Simulation summary

HfSn2Se6 (R-3), +2.4% [11-20] uniaxial strain / HSE06+D3(BJ) / average volume per atom: 25.0 Å³ per atom
Zn2HfO4 (C2/m), -0.5% (010) biaxial strain / DFT-HSE06 / computed minimum direct energy gap: 4.570 eV / elastic strain energy: 0.553 meV per atom / mean biaxial stress (tension positive): -1.389 GPa
BaSrSeTe (R3m) / SCAN / ΔE_f: -2.15 eV per atom
Ta3Pd (Cmmm) / DFT-r2SCAN / e-ph coupling constant: 0.728 / electronic MFP λ_e (T = 300 K): 3.848 nm
W3Si4 (I4/mmm), strained +3.38% in shear between [110] and [001] / DFT-r2SCAN (remark: without LO-TO splitting) / highest Γ-point phonon frequency: 445 cm^-1
Ru2SiP (P4/mmm) / DFT-r2SCAN / electron-phonon resistivity at 300 K: 27.4 uOhm cm
BaMn2Bi2 (I4/mmm), at 0.5 GPa / DFT-r2SCAN / relative volume variation: -1.302 %
Sn2O3 (R-3) / LDA (VWN) / computed E_gap: 2.42 eV
CaHSCl (P6_3mc), at the lattice parameters of SrHSCl / DFT-r2SCAN (remark: without LO-TO splitting) / highest Γ-point phonon frequency: 2705 cm^-1
SnZnTe2 (P3m1) / r2SCAN+rVV10 (remark: without LO-TO splitting) / highest Γ-point phonon frequency: 212 cm^-1
Hf3PtCu2 (P4/mmm) / DFT-r2SCAN / ρλ along the c-axis: 15.38 10⁻¹⁶ Ω m²
Cs2PdBr4 (I4/mmm) / r2SCAN-L / ΔE_f: -1.45 eV per atom
alpha′-Ag3In (Pm-3m), +0.5% [111] uniaxial strain / DFT-PBEsol (remark: doubtful: the k-mesh, or the interpolation on it, may be too coarse) / elastic strain energy: -0.010 meV per atom / uniaxial stress (+ tensile, − compressive): 0.187 GPa
In2AlGaB2P6 (P1) / DFT-r2SCAN / average volume per atom: 18.6 Å³ per atom
Ag2AlBSe4 (I-4) / DFT-HSE06 / computed E_gap: 2.44 eV
AlFeO3 (Amm2) / PBEsol+SOC (remark: not the ground state) / electronic density of states near the Fermi level (within about 0.2 eV): 0.497 states/eV per atom / maximum local spin moment: 2.945 μ_B / maximum absolute local orbital moment: 0.097 μ_B
Ti2W2Ru (I4/mmm) / DFT-HSE06 / average volume per atom: 15.2 Å³ per atom
CdZn3S4 (P-4m2), at the lattice parameters of CdZn3Se4 / DFT-HSE06 / computed minimum direct energy gap: 2.340 eV [observed: Cd0.25Zn0.75S (alloy, P63mc): band gap = 3.2 eV (film, optical absorption)]
TiMo7 (P4/mmm) / DFT-PBEsol / lowest zone-center optical phonon frequency (negative if imaginary): 155.3 cm^-1
Cs2SrPb2Se4 (C2/m), -0.5% (001) biaxial strain / DFT-PBEsol (remark: doubtful) / static dielectric constant ε_0: 12.2
Ti3RuAl2N2 (P3m1) / PET-MAD-S 1.6 (machine-learned potential) / bulk modulus B: 143 GPa
Ba2CaTe3 (P-3m1) / PET-OMat-S (machine-learned potential) / Hill shear modulus: 17.96 GPa / Hill Young's modulus E_H: 45.09 GPa / elastic stiffness c11: 51.61 GPa / elastic stiffness c12: 17.53 GPa / elastic stiffness c13: 21.99 GPa / elastic stiffness c33: 50.25 GPa
CrCu3Te2Se2 (Cmm2) / optB88-vdW (remark: doubtful: it includes the strain energy of another functional's geometry) / ΔE_f: -0.18 eV per atom
RbK2ScCl6 (R-3) / DFT-HSE06 / computed E_gap: 5.86 eV
RbKAuAs (Ama2) / MACE-MPA-0 (machine-learned potential) / ΔE_f: -0.50 eV per atom
Mo2Al (I4/mmm) / WC / electronic density of states near the Fermi level (within about 0.2 eV): 0.817 states/eV per atom / average electron speed at the Fermi level: 3.332 10⁵ m/s
AlSn3Cu2 (Fmm2) / MACE-MPA-0 (machine-learned potential) (remark: without LO-TO splitting) / highest Γ-point phonon frequency: 150 cm^-1
GeSc2Te4 (R-3m), +0.5% (0001) biaxial strain / rVV10 / elastic strain energy: 0.365 meV per atom / mean biaxial stress (tension positive): 0.389 GPa
BaCa2I6 (R-3m) / DFT-r2SCAN / hole effective mass (harmonic mean over directions): 0.892 m₀
Cu2In4SbPTe4 (C222) / DFT-r2SCAN / lowest zone-center optical phonon frequency (negative if imaginary): 43.53 cm^-1
CeAu2Cd (Fm-3m) / PET-OMat-S (machine-learned potential) / average volume per atom: 22.4 Å³ per atom
YIn5O9 (Cm) / DFT-r2SCAN / average volume per atom: 12.5 Å³ per atom